Simulation summary

SnO (Fm3̄m, no. 225); DFT-PBE; mass per unit volume: 6.673 g/cm^3; average nearest-neighbor distance ⟨d_NN⟩: 2.559 Å; unit-cell parameter a: 5.118 Å; ⟨d_NN⟩ (Sn site, 6-fold coordination): 2.559 Å; vs experiment: SnO (tetragonal, P4/nmm): density 6.446 g/cm³ (273 K)
wurtzite AlSb (P63mc); DFT-PBE (remark: doubtful: it includes the strain energy of another functional's geometry); energy difference ΔE with respect to the zincblende phase: 8.92 meV per atom
Al₄HfZrC₅ (R3m, no. 160), +2% biaxial strain in the (0001) plane; DFT-PBEsol; volume: 12.2 Å³ per atom
GePb₄ (R3̄m, no. 166); MACE-MPA-0 (machine-learned potential); frequency of the lowest Γ-point optical mode (negative values denote imaginary frequencies): 12.55 cm⁻¹
Ti₄Pt₃NiGe₄ (R3m, no. 160); DFT (LDA) (remark: doubtful: it includes the strain energy of another functional's geometry); formation energy per atom: -0.83 eV atom⁻¹
CoCu₂ (I4/mmm, no. 139); MEAM (force field); C44: 79.16 GPa; ν_VRH: 0.328; longitudinal sound speed in the polycrystalline material: 5.238 km/s; polycrystalline transverse sound velocity: 2.651 km/s; Debye temperature from elastic constants: 390.0 K
WSiC₂ (P6₃mc, no. 186), at 5 GPa; DFT-PBEsol; volume: 11.3 Å³ per atom
VF2Cl (P4/mmm), +0.5% biaxial strain in the (110) plane; PET-OMat-S (machine-learned potential); volume: 18.8 Å³ per atom
CsInO₂ (P6₃/mmc, no. 194); DFT (LDA); directional harmonic mean hole mass ⟨1/m_h*⟩⁻¹: 0.851 mₑ
BiSbSeTe₂, free-standing 2D crystal; PBE+D3(BJ) (remark: doubtful); ionization potential (IP): 5.18 eV
RuPt₅GeSi₅ (Pm, no. 6); DFT-PBEsol; theoretical E_g: 0.00 eV
CaPbSn₂O₆ (Pmm2, no. 25); DFT (r2SCAN) (remark: doubtful); directional harmonic mean hole mass ⟨1/m_h*⟩⁻¹: 1.998 mₑ
AlF₃ (Pm3̄m, no. 221), -1% biaxial strain in the (001) plane; WC; CBM effective mass: 0.64 mₑ
ordered Si₀.₅Ge₀.₅ (R3m, no. 160); GFN1-xTB (tight binding) (remark: doubtful: the gap is so narrow that the bands may be inverted); CBM effective mass: 0.31 mₑ
Ag2HOI (Pnma); PBE+D3(BJ) (remark: doubtful: it includes the strain energy of another functional's geometry); formation energy per atom: -0.39 eV atom⁻¹
ScH₂F (P4/mmm, no. 123), on the lattice of InH2F; PET-MAD-S 1.6 (machine-learned potential); shear modulus (VRH average): 20.56 GPa; aggregate Young's modulus Y (VRH): 54.88 GPa; C11: 141.2 GPa; C12: 5.99 GPa; C13: 4.68 GPa; C33: 188.7 GPa
CuAu-ordered Al₀.₅Ga₀.₅As; WC; theoretical E_g: 0.74 eV
BN (P6̄m2, no. 187); DFT (LDA); formation energy per atom: -1.76 eV atom⁻¹; vs experiment: BN (phase not stated): formation enthalpy -1.318 eV/atom (298 K)
YLaSi₂O₇ (C2, no. 5); DFT-PBEsol (remark: doubtful); theoretical E_g: 4.75 eV
ordered Mg₀.₅Zn₀.₅O (R3̄m, no. 166), -1% uniaxial strain along [1-100]; DFT-PBE; frequency of the lowest Γ-point optical mode (negative values denote imaginary frequencies): 177.1 cm⁻¹
InGaSSe (P-6m2); HSE06@PBE; theoretical E_g: 1.34 eV
Tl₂CO₃ (C2/m, no. 12); AM05; CBM effective mass: 0.50 mₑ
Ni3InBi (P-6m2); DFT-PBE; unit-cell parameter a: 4.310 Å; c-axis length: 5.200 Å; mass per unit volume: 9.921 g/cm^3; average nearest-neighbor distance ⟨d_NN⟩: 2.543 Å
beta-WB (Cmcm, no. 63), at 5 GPa; DFT-PBE; theoretical E_g: 0.00 eV; vs experiment: WB (Cmcm) at ambient pressure: band gap 0 eV (a metal, no gap)
MgSnN₂ (R3m, no. 160); DFT (r2SCAN); frequency of the lowest Γ-point optical mode (negative values denote imaginary frequencies): 133.3 cm⁻¹
ZrNiGe half-Heusler; DFT-PBE; incompressibility: 138 GPa
InAl₂P₃ (P3m1, no. 156); PET-MAD-S 1.6 (machine-learned potential); C44: 34.79 GPa
CdS (P6₃mc, no. 186), on the lattice of CdSe; MACE-MPA-0+D3(BJ) (machine-learned potential); incompressibility: 28 GPa; vs experiment: unstrained CdS (P63mc): bulk modulus 61.5 GPa
wurtzite CdSe; DFT-PBEsol; mass per unit volume: 5.671 g/cm^3; average nearest-neighbor distance ⟨d_NN⟩: 2.629 Å; unit-cell parameter a: 4.296 Å; c-axis length: 7.013 Å; ⟨d_NN⟩ (Cd site, 4-fold coordination): 2.630 Å; vs experiment: density 5.6738 g/cm³ (cadmoselite, X-ray density), a = 4.3 Å (hexagonal, point group 6mm, single crystal)
AlBiFe₂O₆ (R3, no. 146); MACE-MPA-0 (machine-learned potential); incompressibility: 155 GPa
Sb2RuAlO6 (C2/m), at 12 GPa; DFT-PBEsol; magnetic moment: 0.05 μB per atom
ordered Zr₀.₂₅Ti₀.₇₅O₂ (C222, no. 21), -1.5% biaxial strain in the (010) plane; hybrid DFT (HSE06); theoretical minimum direct band gap: 3.847 eV